First-principles data

Formula, Space group, System, Theory, Result, lab value
tungsten oxide W17O47, P2/m, -, DFT (r2SCAN), B0 187 GPa, -
cesium palladium iridium fluoride Cs12PdIr3F28, Immm, -, DFT (r2SCAN), crystal density 5.17 g/cm^3; decomposition energy (negative if stable) 0 meV atom⁻¹; cohesion energy 3.83 eV per atom, -
CaLaCu4 intermetallic, Immm, (001)-oriented surface, DFT (r2SCAN), surface energy 1.1 J m⁻², -
CFe2SiU, Cmcm, -, DFT (r2SCAN), crystal density 9.50 g/cm^3; decomposition energy (negative if stable) -16 meV atom⁻¹; cohesion energy 5.72 eV per atom; density of states at the Fermi level 0.66 per eV per atom, -
Na2O6TeTi, R3, -, hybrid DFT (HSE06), formation energy per atom -2.0 eV per atom, -
Ta2C, Pbcn, -, DFT (r2SCAN), mean atomic volume 14 Å³/atom, "Ta2C (P-3m1): volume 13.77 Å³/atom (293 K, diffraction)"
rhombohedral Bi2Te3, R-3m, "neutral Bi vacancy, Bi-rich", r2SCAN+rVV10, ΔEf 2.2 eV, -
B2 LaTl(111) slab, -, -, r2SCAN+rVV10, vacuum work function 3.4 eV, -
PbSe2, P63mc, -, vdW-DF-cx, mean atomic volume 26 Å³/atom, -
Be2Ge2P3Sb, C2, -, DFT (r2SCAN), magnetic moment per atom 0.0 μB/atom, -
MgZrO3, R3c, neutral Mg vacancy, DFT (r2SCAN), ΔM_tot per vacancy 0.00 μB, -
L12 GePt3, -, -, DFT (r2SCAN), crystal density 17.95 g/cm^3; decomposition energy (negative if stable) 110 meV atom⁻¹; cohesion energy 5.44 eV per atom; density of states at the Fermi level 0.35 per eV per atom, -
Co8Nb8O48SnSr15, C2, -, r2SCAN+U, formation energy per atom -2.7 eV per atom, -
thallium pyrovanadate, P-3m1, -, hybrid DFT (HSE06), formation energy per atom -1.7 eV per atom, -
scandium indium nitride ScInN2, Pna2_1, -, DFT (r2SCAN), mean atomic volume 15 Å³/atom, -
B2Ca3Ni6Si, R-3m, -, DFT (r2SCAN), B0 116 GPa, -
yttrium zirconium nitride YZr5N4, C2/m, Cr at infinite dilution, DFT (r2SCAN), solution energy of Cr 1.75 eV; enthalpy of solution of Cr at saturation 1.75 eV; change in supercell volume due to one Cr atom -4.9 Å3, -
C16 FeZr2, -, -, DFT (PBEsol), B0 133 GPa, -
CaMgTl intermetallic, Pnma, -, r2SCAN+rVV10, mean atomic volume 27 Å³/atom, -
K3NaSn3Se8, P4/nbm, -, DFT (r2SCAN), r2SCAN electronic dielectric constant 5.23, -
GdFeNi4, P-6m2, (21-30) surface, DFT (r2SCAN), surface energy 2.0 J m⁻², -
Mn2S4Si olivine, -, -, DFT (r2SCAN), lowest E_f (antisite pair) 1.97 eV, -
La5B2N6, C2/m, -, DFT (r2SCAN), magnetic moment per atom 0.0 μB/atom, -
rubidium indium hydride RbInH2, Cmcm, -, r2SCAN+rVV10, mean atomic volume 23 Å³/atom, -
yttrium tantalum oxide Y5Ta2O12, C2/m, -, DFT (r2SCAN), mean atomic volume 13 Å³/atom, -
Cu2SeSiTe2(010) slab, Imm2, slab: large, DFT (r2SCAN), meta-GGA (r2SCAN) adsorption energy for *O 0.19 eV, -
Mg2TiO4, P4122, start: r²SCAN, G0W0 from r2SCAN, "min. Eg^dir (G0W0, r2SCAN start) 6.15 eV; energy of the minimum direct gap above Eg in r²SCAN-based G₀W₀ 0.00 eV", -
AsS6Sb3, Pmc2_1, -, DFT (r2SCAN), theoretical band-gap energy 1.1 eV, -
Rb2SiAs2, Ibam, -, r2SCAN+rVV10, shallow-donor binding energy in the hydrogenic effective-mass approximation 194.1 meV; aB* of a hydrogen-like donor 4.5 angstrom; ε_static (point-charge screening) 8.6, -
strontium palladium silicide Sr2Pd2Si, C2/c, -, r2SCAN+rVV10, elongation of the Wulff shape 1.13; flatness of the equilibrium crystal shape 1.02; percentage of total facet area from the dominant form in the equilibrium morphology 22 %; Wulff-shape surface energy Σγ_hkl A_hkl/ΣA_hkl 0.87 J m⁻²; formation energy ΔEf for a 5 nm crystallite -0.531 eV per atom; particle sphericity from the Wulff construction 0.95, -
AsMnSe3(001) slab, C2/m, -, r2SCAN+rVV10, ionisation energy 5.7 eV, -
BaRh2Si9, C2/c, -, DFT (PBEsol), crystal density 4.83 g/cm^3; decomposition energy (negative if stable) -51 meV atom⁻¹, -